DFT results

compound  space group  case  theory  result  measured
FeCo2AlC  P4/mmm  -2% (100) biaxial strain  r2SCAN+SOC  magnetic moment per atom 0.76 μB/atom  -
SiC  P-6m2  uniaxially strained by -1% along [11-20]  r2SCAN+rVV10  theoretical direct band gap 2.274 eV  unstrained SiC (3C, F-43m): smallest direct gap = 5.8 eV (X5v-X1c critical point transition, assigned with band calculation, reflectivity)
Cu2ZnSnS3Se  P1  +2% uniaxial strain along [010]  PBEsol  lowest Γ-point phonon frequency excluding acoustic modes (imaginary reported as negative) 68.49 1/cm  -
Sc2Co3Ga  R-3m  -  CHGNet 0.3.0 (machine-learned potential)  lowest Γ-point phonon frequency excluding acoustic modes (imaginary reported as negative) -28.29 1/cm  -
CuBTeSe  Cc  -  PBEsol+U  bulk modulus B 84 GPa  -
Ge3Si5  P-4m2  +1.2% biaxial strain in the (110) plane  HSE12s  theoretical electronic band gap 0.87 eV  -
Sc4PSe3  Pm-3m  +2% (111) biaxial strain  HSE06  lowest Γ-point phonon frequency excluding acoustic modes (imaginary reported as negative) 79.36 1/cm  -
CaInGeH  P3m1  -  HSE06  volume per atom 20.5 A^3/atom  -
CdHgSTe  Cm  +1.2% shear strain between [010] and [001]  HSE06  theoretical electronic band gap 0.64 eV  -
Rb4HCl2Br  P2/m  uniaxially strained by -1% along [100]  PBEsol  strain energy 0.168 meV per atom; applied uniaxial stress (σ > 0 for tension) -0.153 GPa  -
SnS  Cmc21  under 4 GPa  PBEsol on HSE06 bands+SOC  direction-averaged μe at 300 K 289.1 cm2/V·s; orientation-averaged mobility of holes at 300 K 732.9 cm2/V·s  SnS (Pnma) at ambient pressure: hole mobility = 90 cm²/(V s) (295 K); SnS (orthorhombic, Pnma) at ambient pressure: electron mobility = 13 cm²/(V s)
Ba2ZrTiO6  Fm-3m  uniaxially strained by -0.75% along [111]  r2SCAN  static dielectric constant ε0 113.6  -
CuZr2Sb3  P-4m2  -  r2SCAN  lowest Γ-point phonon frequency excluding acoustic modes (imaginary reported as negative) 67.24 1/cm  -
NaLiCdO2  P3m1  +1.5% (11-20) biaxial strain  TM  strain energy 1.313 meV per atom; average in-plane stress (tensile positive) 1.749 GPa  -
defect chalcopyrite CdAl2Te4  I-4  -  LAK  E_f -0.55 eV/atom  -
LaCo2Sb2  Fmmm  -  PBEsol  density of states N(E) averaged over approximately EF ± 0.4 eV 0.694 states/eV per atom; DOS spin polarization near EF -26.00 %; highest Γ-point phonon frequency of the simulation cell 254.9 1/cm; maximum local spin moment 0.832 μB  -